Simulation summary

CrO6Te [P4mm, tetragonal] by PET-OMat-S (machine-learned potential) (remark: without LO-TO splitting) → maximum zone-center phonon frequency (no LO-TO splitting) 1003 cm⁻¹
Ca2TiSnO6 (calcium titanium tin oxide) [P4/mmm, tetragonal] by PBE (remark: doubtful) → harmonic average of the effective mass of holes over crystal directions 1.187 m₀
Ge3Hf3N8 [Pm, monoclinic] by optB88-vdW → average volume per atom 15.0 A^3/atom
Cl4CuSb [C2/m, monoclinic] by LDA → minimum optical phonon frequency ω_min at the Γ point (imaginary modes negative) -67.03 cm⁻¹
Rh11PdNi2B6 (rhodium palladium nickel boride) [Cm, monoclinic] by PBE → a-axis lattice constant 13.01 Å, unit-cell parameter b 7.540 Å, length of lattice vector c 4.689 Å, interaxial angle β in the conventional cell 90.10 °
NaMgF3 [Pm-3m] by PET-MAD-S 1.6 (machine-learned potential) → formation energy from the elements -3.49 eV per atom; vs lab value: NaMgF3 (Pnma): formation enthalpy -1716 kJ/mol (298 K)
AuBa2S4Sb [Pmmm, orthorhombic] by PBEsol → average volume per atom 27.8 A^3/atom
AgSbTe2 [R-3m, rhombohedral] by MACE-MPA-0 (machine-learned potential) → energy difference ΔE with respect to the P4/mmm phase -51.02 meV/atom
AsB2In2P3 [Pmm2, orthorhombic], +1.5% biaxial strain in the (100) plane by PBEsol → a-axis lattice constant 3.506 Å, unit-cell parameter b 7.368 Å, length of lattice vector c 5.683 Å, mass density 4.740 g cm⁻³, avg. NN distance rNN 2.180 Å, shortest In–X distance (X in the first shell) 2.496 Å
vacancy-ordered double perovskite Cs2I6Pd by PET-OMat-S (machine-learned potential) → isotropic shear modulus μ (Hill approximation) 4.33 GPa, Young's modulus (Voigt–Reuss–Hill average) 10.86 GPa, elastic stiffness constant C11 11.34 GPa, elastic stiffness constant C12 5.41 GPa, elastic stiffness constant C44 5.57 GPa, VRH Poisson's ratio 0.255
TiO2 (titanium oxide) [P42/nmc, tetragonal] by PBE+U (remark: without LO-TO splitting) → maximum zone-center phonon frequency (no LO-TO splitting) 652 cm⁻¹; vs lab value: TiO2 (rutile, P42/mnm): highest zone-centre phonon 826 cm⁻¹ (Raman)
In2AlP2Sb [Imm2], -3% biaxial strain in the (001) plane by MACE-MPA-0 (machine-learned potential) → ΔE vs. the undeformed cell 12.13 meV/atom, direction-averaged in-plane stress σip (positive for tension) -2.453 GPa
WS2 (tungsten sulfide), two-dimensional structure by rSCAN → minimum optical phonon frequency ω_min at the Γ point (imaginary modes negative) 295.9 cm⁻¹
Ge3N8Sn3 [Pm, monoclinic], -1.5% biaxial strain in the (001) plane by PBEsol → theoretical energy gap 0.69 eV
Sr3CaCo2O6 (strontium calcium cobalt oxide) [Cm, monoclinic] by PBE+U → highest spin moment of any atom 2.560 Bohr magnetons
HfWN (hafnium tungsten nitride) [Cmmm, orthorhombic] by PBE → DOS within ~0.2 eV of EF 0.654 states/eV per atom
Ge2I3SbSe2 [Cmcm, orthorhombic] by rev-vdW-DF2 → formation energy from the elements -0.38 eV per atom
La4MnFe3Si4 (lanthanum manganese iron silicide) [P-4m2, tetragonal], +4.5% biaxial strain in the (110) plane by PBEsol → theoretical energy gap 0.00 eV
Y2MnTiO6 (yttrium manganese titanium oxide) [P4/mmm, tetragonal] by PBE → mass density 5.495 g cm⁻³, avg. NN distance rNN 2.052 Å, a-axis lattice constant 3.870 Å, length of lattice vector c 7.598 Å, average of the 6 shortest interatomic distances from the Mn site 1.916 Å
GaTe (gallium telluride), two-dimensional structure by SCAN → harmonic average of the effective mass of holes over crystal directions 1.869 m₀
Mg4YNbO8 (magnesium yttrium niobium oxide) [I-4, tetragonal] by LDA (remark: doubtful: it includes the strain energy of another functional's geometry) → formation energy from the elements -2.98 eV per atom
B1 OZn, +3% shear strain between [110] and [001] by PBE (remark: without LO-TO splitting) → maximum zone-center phonon frequency (no LO-TO splitting) 214 cm⁻¹; vs lab value: OZn (P63mc): highest zone-centre phonon 552 cm⁻¹ (the silent B1 mode, at 10 K, by inelastic neutron scattering, on a single crystal)
CsCl-type MgPd [Pm-3m] by PBEsol → average volume per atom 15.5 A^3/atom; vs lab value: volume 15.19 Å³/atom (diffraction)
ZrPtSi2 (zirconium platinum silicide) [Pmma, orthorhombic] by LDA → DOS within ~0.4 eV of EF 0.517 states/eV per atom
CdGeIn2O6 [P-6m2, hexagonal] by MACE-MPA-0 (machine-learned potential) → average volume per atom 13.8 A^3/atom
W7Mo intermetallic [P-4m2, tetragonal], -1.5% uniaxial strain along [110] by PET-OMat-S (machine-learned potential) → ΔE vs. the undeformed cell 3.281 meV/atom, axial stress under uniaxial loading (tensile positive) -4.335 GPa
Na9Ga4 [Cmcm] by r2SCAN+D4 → DOS within ~0.4 eV of EF 0.377 states/eV per atom
CdS3SeZn3 [R3m, rhombohedral], +1% biaxial strain in the (0001) plane by HSE06@PBE → theoretical energy gap 2.45 eV
Ga3AlO6 (gallium aluminum oxide) [Cm, monoclinic], +0.75% uniaxial strain along [001] by MACE-MPA-0 (machine-learned potential) → average volume per atom 10.7 A^3/atom
BiGeSbTe4, two-dimensional structure by PBEsol (remark: doubtful) → electron affinity χ 4.79 eV
In4SSe3 [P-6m2, hexagonal] by PBE+D3(BJ) → average volume per atom 28.4 A^3/atom
hexagonal NiSe by PBEsol → DOS within ~0.2 eV of EF 0.628 states/eV per atom, Fermi velocity averaged over the Fermi surface 4.183 10⁵ m/s